First-principles data

Bi1 Hf2 Ir2 Pt1 Sb2 Sc1 in #44; r²SCAN; ΔEf: -1.0 eV/atom
ZnAl2 in P4/nmm; r²SCAN+rVV10; mean imaginary relative permittivity ε″ due to interband transitions in the 800–2500 nm range: 40.6; average C_abs/V of a small sphere in water (λ = 700–1350 nm): 1.1 μm² per μm³; average C_abs/V of a small sphere in water (λ = 400–700 nm): 3.7 μm² per μm³
Cs3 Ga1 O3 in #14; r²SCAN; volume per atom: 24 Å³/atom
GaSi2Se in P3m1; r²SCAN+rVV10; κph,a (300 K, r2SCAN BTE): 32.63 W/m-K; b-axis lattice thermal conductivity at 300 K from the Boltzmann transport equation with r2SCAN: 32.63 W/m-K; c-axis lattice thermal conductivity at 300 K from the Boltzmann transport equation with r2SCAN: 0.93 W/m-K; mean free path above which phonons carry half of the heat at 300 K (Boltzmann transport, r²SCAN): 94.9 nm; average lattice thermal conductivity κL at 300 K without isotope scattering (Boltzmann transport equation, r2SCAN): 23.88 W/m-K; r2SCAN BTE 4ph share of heat-carrying phonon scattering at T = 300 K: 6.8 %
Pt3 S4 in #65; r²SCAN+rVV10; computed Eg: 0.0 eV
alpha-GeTe in R3m, temperature: 300, bands: hse06, carriers: holes, doping: 19; perturbation theory (r²SCAN); electronic contribution to the dielectric constant as entered in AMSET: 36.9
Os2 Sn1 Zr1 in #225; r²SCAN; ρ: 14.46 g/cm^3; E_hull (compound itself excluded from the hull): 56 meV/atom; cohesive energy of the solid: 6.58 eV/atom
Ba2 N8 Si5 in #31; r²SCAN; volume per atom: 13 Å³/atom
As6 Hf1 Mo1 Ta4 in #187; r²SCAN; ρ: 11.43 g/cm^3; cohesive energy of the solid: 5.71 eV/atom; DOS at the Fermi level: 0.341 per eV per atom
Ag2 Ni1 O4 Sn1 in #10; r²SCAN+U; ρ: 7.18 g/cm^3; E_hull (compound itself excluded from the hull): -34 meV/atom
Pt2Ga in Fm-3m, (111) surface; r²SCAN; surface energy σ: 1.6 J m-2
ZnTaNbO6 in P1; HSE; computed smallest valence-to-conduction band separation at the same k-point: 5.40 eV; computed E_gap with SO coupling: 5.18 eV; ρ: 6.09 g/cm^3; E_hull (compound itself excluded from the hull): 61 meV/atom
Mg4 S5 Zn1 in #156; HSE; net spin moment: 0.0 μB per atom
Al1 As1 O3 in #148; r²SCAN; ΔEf: -2.3 eV/atom
Ir1 O2 Pt1 in #166; r²SCAN; electrical resistivity of a square nanowire 8 nm wide at 300 K (r2SCAN): 14.4 uOhm cm
C6 Nb1 Ti5 in #12; anisotropic Eliashberg theory in r²SCAN; Tc (anisotropic Eliashberg, r2SCAN): 0.1 K
orthorhombic-I ZrO₂ in #61; HSE; computed Eg: 5.2 eV; vs measured: ZrO2 (phase not stated): band gap = 5.8 eV
Co1 N1 Sr1 in #123, temperature: 300; HSE (remark: without scattering by spins); largest eigenvalue of the κl tensor at 300 K (HSE06 + BTE): 71.84 W/m-K; isotropic average of κl at 300 K in the absence of isotopic disorder (HSE06 Boltzmann transport calculation): 31.81 W/m-K; 300 K lattice thermal conductivity (LTC) along a from the Peierls–Boltzmann equation using HSE06: 11.35 W/m-K; κ_lat along the b axis at 300 K from the phonon Boltzmann equation in HSE06: 11.35 W/m-K; lattice thermal cond. κ_latt ∥ c (T = 300 K, HSE06, Boltzmann eq.): 71.84 W/m-K
B6 Be2 Sc1 Zr3 in #191; r²SCAN; shear modulus G: 192 GPa; E: 433 GPa
Ag1 Al4 K2 Na1 S8 in #14; r²SCAN+rVV10; shear modulus G: 19 GPa; E: 49 GPa
Hf1 N6 Ti2 Zn3 in #156; GGA-PBEsol; ΔEf: -0.9 eV/atom
Al1 As2 Na1 Si3 in #160, temperature: 300; Boltzmann equation in PET-MAD, on a structure that the potential relaxed and DFT didn't; coherence (tunnelling) conductivity normalised to total κL at 300 K (BTE, MLIP force constants): 0.96 %; fraction of the scattering of heat-carrying phonons arising from four-phonon (4ph) processes at 300 K in a Boltzmann transport calculation with a machine learning interatomic potential (MLIP): 11.9 %; κ-weighted median phonon MFP (MLIP, BTE, 300 K): 36.4 nm; a-axis lattice thermal conductivity at 300 K (BTE, machine-learned potential): 14.39 W/m-K; κph,b (300 K, MLIP + BTE): 14.39 W/m-K; lattice thermal conductivity along the c axis at 300 K (BTE, MLIP): 1.39 W/m-K
orthorhombic SiS₂ in #72; r²SCAN+rVV10; volume per atom: 24 Å³/atom; vs measured: volume = 24.65 Å³/atom (diffraction)
B6 La1 Nb1 V1 in #38; r²SCAN (remark: the magnetic order is undecided); maximum local magnetic moment: 0.76 Bohr magnetons; μ_0M_s: 0.00 T; abs(P(EF)): 0.00 %; energy advantage of parallel spin alignment over the best alternative arrangement: -8.1 meV per magnetic atom